First-principles data

[DFT (r2SCAN)] Sc3Al (P63/mmc): maximum local magnetic moment = 0.38 μB, magnetisation μ_0M = 0.22 T, magnitude of the spin polarisation P at the Fermi energy = 51 %, energy gain of the FM state over the most stable alternative spin configuration = 7 meV per magnetic atom
[DFT (r2SCAN)] Ba3FeSbO7 (I4mm): maximum local magnetic moment = 3.70 μB, magnetisation μ_0M = 0.00 T, energy gain of the FM state over the most stable alternative spin configuration = -215 meV per magnetic atom
[r2SCAN+U] α-Sr2Cu(BO3)2 (remark: the magnetic order is undecided): maximum local magnetic moment = 0.68 μB, magnetisation μ_0M = 0.086 T, energy gain of the FM state over the most stable alternative spin configuration = 0.0 meV per magnetic atom
[DFT (r2SCAN)] Mn5Al (P4/mmm): maximum local magnetic moment = 3.74 μB, magnetisation μ_0M = 0.00 T, magnitude of the spin polarisation P at the Fermi energy = 0.00 %, energy gain of the FM state over the most stable alternative spin configuration = -167 meV per magnetic atom
[hybrid DFT (HSE06)] Fe2Al4O9 (P-3c1): maximum local magnetic moment = 4.00 μB, magnetisation μ_0M = 0.00 T, energy gain of the FM state over the most stable alternative spin configuration = -1 meV per magnetic atom
[DFT (r2SCAN)] Ti3NbAl2 (P-3m1) (remark: the magnetic order is undecided): maximum local magnetic moment = 0.08 μB, magnetisation μ_0M = 0.01 T, magnitude of the spin polarisation P at the Fermi energy = 9 %, energy gain of the FM state over the most stable alternative spin configuration = 0.0 meV per magnetic atom
[r2SCAN+U] orthorhombic CaMoO3: maximum local magnetic moment = 1.02 μB, magnetisation μ_0M = 0.00 T, energy gain of the FM state over the most stable alternative spin configuration = -62 meV per magnetic atom
[r2SCAN+U] olivine FePO4 (Pnma): maximum local magnetic moment = 3.97 μB, magnetisation μ_0M = 0.00 T, energy gain of the FM state over the most stable alternative spin configuration = -56 meV per magnetic atom; vs expt.: ordered moment 4.15 μB (for Fe, at 2 K, by neutron diffraction, on a powder)